PET-MAD-S 1.6 (machine-learned potential) gives Sn₂Si₄CGe₅ [Cm, no. 8] a K0 of 76 GPa.
PBE predicts that Hf₂TiSiO₈ [I4̄m2, no. 119] has a direction-averaged hole mass mh (harmonic mean) of 4.149 m_0.
In the lab, Mg0.5Zn0.5O (alloy, P63mc) shows a band gap of 4.5 eV (film). GW (G0W0 from PBEsol) predicts that ordered Mg₀.₅Zn₀.₅O [R3̄m, no. 166] (uniaxially strained by -1% along [0001]) has a computed Eg^dir of 5.043 eV.
Measurements on BaSnO3 (Pm-3m) find a volume of 13.87 Å³/atom (diffraction). PBE gives cubic barium tin oxide an atomic volume of 15 Å3/atom.
HSE06@PBE predicts that ordered YIn₀.₅Ga₀.₅O₃ [P6̄m2, no. 187] (at a pressure of 16 GPa) has a computed band gap of 4.4 eV.
PBEsol gives Y₂Sc₂AlN₅ [Cm, no. 8] (uniaxially strained by -2.4% along [100]) an atomic volume of 12 Å3/atom.
PET-MAD-S 1.6 (machine-learned potential) gives HgZn₂Sn₃P₆ [P4̄m2, no. 115] (biaxially strained by -2% in the (110) plane) an atomic volume of 23 Å3/atom.
r²SCAN gives a 2D slab of titanium(IV) sulfide a computed Eg^dir of 0.638 eV.
MACE-MPA-0 (machine-learned potential) predicts that Bi₃Sb [Pm, no. 6] has an atomic volume of 36 Å3/atom.
PBEsol predicts that alpha-tungsten(VI) oxide [P4/ncc, no. 130] (uniaxially strained by +3% along [110]) (remark: doubtful) has a direction-averaged hole mass mh (harmonic mean) of 1.626 m_0 and an E(ε) − E(0) of 7.699 meV/atom.
PBEsol predicts that WVSi2 [Pmc21] (on the lattice of WTiSi2) has a total magnetic moment per atom of 0.2 Bohr magnetons per atom.
LDA predicts that CoSn [Pm3̄m, no. 221] has a K0 of 155 GPa.
PET-OMAD-S (machine-learned potential) gives BaHf₂W₂S₆ [P4/mmm, no. 123] a K0 of 100 GPa.
PBEsol gives Li6NbAsO8 [P2] (+3% uniaxial strain along [010]) a length of lattice vector a of 4.957 angstrom, a b-axis length of 6.115 angstrom, a lattice parameter c of 5.027 angstrom, a ρ of 3.870 g/cm^3, a mean distance to the closest neighbouring atom of 1.933 angstrom and a shortest Li nearest-neighbour distance of 1.977 angstrom.
PBEsol predicts that K₅NaSe₃ [P6̄2m, no. 189] has an atomic volume of 36 Å3/atom.
r²SCAN+rVV10 gives ordered In₀.₅Ga₀.₅BN₂ [P3m1, no. 156] a computed band gap of 0.8 eV.
r²SCAN gives a 2D slab of SnScSbTe₄ (remark: doubtful) a VBM depth below vacuum of 4.6 eV.
PBE+D3(BJ) predicts that Au2SO4 [Fddd] has a shear modulus (VRH average) of 10.62 GPa, a Young's modulus (Voigt–Reuss–Hill average) of 29.42 GPa and a νH of 0.385.
PET-OMat-S (machine-learned potential) predicts that ordered NbAs₀.₂₅P₀.₇₅ [Pmm2, no. 25] has a formation enthalpy of -0.9 eV/atom.
PBEsol gives Co₂ZnO₃ [C2/m, no. 12] (ferromagnetic (010) sheets with alternating magnetization) (remark: doubtful: it includes the strain energy of another functional's geometry) an energy relative to the ferromagnetically initialized state of 97.41 meV per Co atom.
Measurements on ZrSiO4 (zircon, tetragonal, I41/amd) find a highest zone-centre phonon of 1008 cm⁻¹ (Raman spectroscopy). PBEsol predicts that zirconium orthosilicate [F4̄3m, no. 216] (remark: without LO-TO splitting) has a highest Γ-point phonon frequency of 1049 cm^-1.
PBEsol predicts that HfTi₂NbN₄ [P4mm, no. 99] has a formation enthalpy of -1.8 eV/atom.
PBE+D3(BJ) gives Hf₂ZrVSe₈ [P3̄m1, no. 164] a ρ of 6.834 g/cm^3, a mean distance to the closest neighbouring atom of 2.631 angstrom, a length of lattice vector a of 3.649 angstrom, a lattice parameter c of 23.83 angstrom and an average nearest-neighbor distance at the 3-coordinate Se site of 2.631 angstrom.
r²SCAN gives ordered Sn₀.₇₅Ge₀.₇₅Si₁.₅N₄ [P1, no. 1] (-2.25% biaxial strain parallel to (010), zero out-of-plane strain) (remark: doubtful) a direction-averaged hole mass mh (harmonic mean) of 1.631 m_0.